DFT results

Within PBE, NiCoFe2 (P4/mmm) (+1% biaxial (001) strain at constant perpendicular cell length) is found to have an average nearest-neighbor distance of 2.482 Å, a d_min(Co–first shell) of 2.479 Å and a maximum first-shell Co–neighbour separation r_max of 2.920 Å.

GaInSc4Al2N8 (Cmmm) was studied in SevenNet-0 (machine-learned potential), where its volume equals 10.9 Å³/atom.

Within LDA, Zn2SSe (R-3m) is found to have an electronic DOS in a window of about ±0.2 eV centered on the Fermi energy of 0.313 states/eV per atom and a Fermi velocity averaged over the Fermi surface of 3.834 10⁵ m/s.

Within LDA, GeSiC2 (P3m1) (-1% biaxial strain in the (0001) plane) is found to have a calculated band gap of 1.55 eV.

An ultrathin sheet of BiAgPCl (biaxially strained in plane by -1%) was studied in rSCAN (remark: doubtful), where its ionization energy equals 4.10 eV.

Within r²SCAN, rocksalt PbTe (at 3 gigapascals) is found to have a volume of 32.6 Å³/atom. In experiments on PbTe (Fm-3m) at ambient pressure, the volume is 33.73 Å³/atom (diffraction).

Within PBEsol, AlCoCu2 (P3m1) is found to have a density of 7.482 g/cc, an average nearest-neighbor distance of 2.471 Å, a length of lattice vector a of 2.613 Å, a c lattice constant of 7.998 Å and an average Cu-site bond length (12 nearest neighbors) of 2.573 Å.

An ultrathin sheet of TaS2 (biaxially strained in plane by -0.75%) was studied in PBEsol, where its average nearest-neighbor distance equals 2.454 Å, its thickness d from the bottommost to the topmost atom equals 3.133 Å, its d_min(S–first shell) equals 2.454 Å and its maximum first-shell S–neighbour separation r_max equals 2.454 Å.

OsNbLi2Se6 (R3) was studied in SevenNet-0 (machine-learned potential), where its B0 equals 46 GPa.

SbNbAs2F2 (P-6m2) was studied in rev-vdW-DF2, where its heat of formation equals -0.75 eV atom⁻¹.

Within B3LYP, HgZnS2 (R3m) (on the lattice of HgZnSe2) is found to have a calculated band gap of 1.47 eV.

PtZrS4 (P2/m) (under biaxial strain of -0.75% in the (100) plane) was studied in vdW-DF2, where its reciprocal of the direction-averaged inverse hole effective mass equals 0.644 mₑ.

Within PW91, Ni2MnSi (P4_2/mmc) (remark: not the ground state; doubtful: it includes the strain energy of another functional's geometry) is found to have a ΔE relative to the Fm-3m configuration of 87.33 meV per atom.

Within PBEsol, Hg4MgS5 (I-4) is found to have a volume of 24.9 Å³/atom.

Within GFN1-xTB (tight binding), Al5InP6 (P3m1) is found to have a B0 of 70 GPa.

Within AM05, Li2SbBiO6 (R3) is found to have a reciprocal of the direction-averaged inverse hole effective mass of 3.490 mₑ.

Within MACE-MPA-0 (machine-learned potential), AuPSn2O6 (Pmm2) (remark: without LO-TO splitting) is found to have a highest Γ-point phonon frequency of 696 cm^-1.

Al4Sb3As (P3m1) was studied in PET-MAD-S 1.6 (machine-learned potential), where its heat of formation equals -0.31 eV atom⁻¹.

CdPbTe2 (R-3m) was studied in MS2, where its electronic DOS in a window of about ±0.4 eV centered on the Fermi energy equals 0.135 states/eV per atom.

Sc2GeSiO7 (Cm) was studied in PBEsol, where its volume equals 11.9 Å³/atom.

trigonal Te was studied in PBE+D3(BJ), where its length of lattice vector a equals 4.302 Å, its c lattice constant equals 5.951 Å and its density equals 6.663 g/cc. When it is measured, a = 4.457, c = 5.926 Å (α (γSe type), 298 K) and the density is 6.24 g/cm³ (hexagonal-rhombohedral, 293 K).

Within MACE-MPA-0 (machine-learned potential), Co8NbTa2Ti (R3m) is found to have a polycrystalline shear modulus in the Voigt-Reuss-Hill approximation of 73.68 GPa, a modulus of elasticity (Hill average) of 199.1 GPa, an elastic stiffness c11 of 325.5 GPa, an elastic stiffness c12 of 173.8 GPa, an elastic stiffness c13 of 168.2 GPa and an elastic stiffness c33 of 335.5 GPa.

Within r²SCAN, Ta3Ba2NaO10 (P4/mmm) is found to have a volume of 15.2 Å³/atom.

Ge2Bi2Te5 (Cm) (uniaxially strained by +1.5% along [100]) was studied in r²SCAN, where its maximum first-shell Bi–neighbour separation r_max equals 3.468 Å.

TiZrHf2O8 (P2) (uniaxially strained by +1.6% along [001]) was studied in GW (G₀W₀@PBE), where its calculated band gap equals 4.80 eV.

Within PET-OMAD-S (machine-learned potential), Sr2BN2Cl (R-3m) is found to have a volume of 20.2 Å³/atom. Experiment gives Sr2BN2Cl (Pnma) a volume of 19.73 Å³/atom (diffraction).

Within LDA, ZrHfSr2O6 (P4/mmm) is found to have a heat of formation of -3.71 eV atom⁻¹.

CdZn5S3Se3 (Cm) (-1% biaxial strain in the (001) plane) was studied in PBEsol, where its length of lattice vector a equals 14.47 Å, its unit-cell parameter b equals 3.891 Å, its c lattice constant equals 9.498 Å, its density equals 4.976 g/cc, its average nearest-neighbor distance equals 2.360 Å and its d_min(Zn–first shell) equals 2.304 Å.

TaReS4 (P-6m2) (at 6 GPa) was studied in PBEsol, where its electronic DOS in a window of about ±0.2 eV centered on the Fermi energy equals 0.680 states/eV per atom.

GaInAl2O6 (P-6m2) was studied in r²SCAN0, where its calculated smallest valence-to-conduction band gap at the same k-point equals 4.860 eV.

Within rev-vdW-DF2, WMoTe4 (C2/m) (uniaxially strained by +3.6% along [010]) is found to have a length of lattice vector a of 28.60 Å, a unit-cell parameter b of 3.663 Å, a c lattice constant of 6.075 Å, a density of 8.438 g/cc, an average nearest-neighbor distance of 2.725 Å and a d_min(W–first shell) of 2.725 Å.

Rb2PtI6 (Fm-3m) was studied in r²SCAN, where its calculated band gap equals 0.61 eV. In the lab, Rb2PtI6 (Fm-3m) shows a band gap of 1.33 eV (powder).